Computed values

[DFT-PBEsol] LiCaGaAs2 (P3m1), -1.2% biaxial strain in the (0001) plane: mean atomic volume = 20.4 Å³/atom
[optB88-vdW] K3Sb2Cl9 (P321): electron effective mass = 0.97 m_e
[DFT (LDA)] WTaC2 (P4/mmm): mean atomic volume = 10.4 Å³/atom
[DFT-PBEsol] FeNi (R-3m): mean atomic volume = 10.8 Å³/atom [measured: FeNi (P4/mmm): volume 11.49 Å³/atom (diffraction)]
[DFT (LDA)] NdZnSbO (P4/nmm), +1.5% biaxial (001) strain at constant perpendicular cell length: near-Fermi-level density of states (DOS, window half-width ≈ 0.2 eV) = 2.652 states/eV per atom, spin polarisation in the vicinity of the Fermi level = 95.59 %, largest local magnetic moment (spin contribution) = 2.966 Bohr magnetons, E_strained − E_unstrained = 4.204 meV per atom, mean in-plane stress σ∥ (positive = tensile) = 2.532 GPa
[PBE+D3(BJ)] ordered GaSe0.75S0.25 (P3m1), (0001) biaxial strain, ε = +1%: harmonic mean of the directional hole effective masses = 0.229 m_e, E_strained − E_unstrained = 1.491 meV per atom, mean in-plane stress σ∥ (positive = tensile) = 1.117 GPa
[DFT-PBEsol] ordered InTe0.5S0.5 (R-3m): near-Fermi-level density of states (DOS, window half-width ≈ 0.2 eV) = 0.481 states/eV per atom, mean magnitude of the group velocity on the Fermi surface = 7.439 10⁵ m/s
[DFT-PBEsol] SnI2, sheet: calculated energy band gap = 1.94 eV
[DFT-PBEsol] Ba2AlNbO6 (P4/mmm), on the lattice of Ba2FeNbO6: stiffness matrix element C33 = 173.2 GPa, stiffness matrix element C44 = 112.9 GPa
[MACE-MPA-0 (machine-learned potential)] Sn6C5Ge (P31m) (remark: without LO-TO splitting): ω_max(Γ) = 486 cm⁻¹
[WC] β-silver aluminium oxide: mean atomic volume = 12.6 Å³/atom [measured: volume 12.73 Å³/atom (diffraction)]
[DFT-PBE] H4MgO2BrCl (Cm) (remark: doubtful): harmonic mean of the directional hole effective masses = 1.578 m_e